Computed values

With PBEsol, we obtain for MnZn in Pm-3m, #221 a bulk elastic modulus of 143 GPa. Calculations on GeTi<sub>2</sub>O<sub>6</sub> in C2, #5 with rigid-ion Morse (force field) (remark: doubtful) yield a bulk elastic modulus of 96 GPa. With PET-OMat-S (machine-learned potential), we obtain for Co<sub>2</sub>PtNi<sub>5</sub> in P4/mmm, #123 a bulk elastic modulus of 185 GPa. Calculations on TiTa<sub>3</sub>Co<sub>8</sub> in P3m1, #156 with MACE-MPA-0 (machine-learned potential) yield a bulk elastic modulus of 209 GPa. Calculations on rocksalt yttrium monosulfide in Fm-3m, #225 with PBEsol yield a bulk elastic modulus of 105 GPa. Experimentally, YS (Fm-3m) has a bulk modulus of 96.9 GPa (single crystal, sound velocity at 30 MHz). Calculations on Cd<sub>2</sub>HgZnSe<sub>4</sub> in Cm, #8 with PBE yield a bulk elastic modulus of 46 GPa. Calculations on PdPtNi<sub>2</sub> in P4mm, #99 with EAM (force field) yield a bulk elastic modulus of 190 GPa. Calculations on BN (boron nitride) in P-6m2, #187 with LDA yield a bulk elastic modulus of 150 GPa. Experiment gives BN (4-coordinate) a bulk modulus of 369 GPa. Calculations on Co<sub>5</sub>Ni<sub>2</sub>Cu in P3m1, #156 with PET-OMat-S (machine-learned potential) yield a bulk elastic modulus of 172 GPa. With SevenNet-0 (machine-learned potential), we obtain for InGa<sub>3</sub>As<sub>2</sub>Sb<sub>2</sub> in Cmm2, #35 a bulk elastic modulus of 44 GPa. With PBE, we obtain for fluorite titanium dioxide a bulk elastic modulus of 249 GPa. In the lab, TiO2 (rutile, P42/mnm) shows a bulk modulus of 216 GPa. With SevenNet-0 (machine-learned potential), we obtain for YScLa<sub>2</sub>O<sub>6</sub> in P-3m1, #164 a bulk elastic modulus of 107 GPa.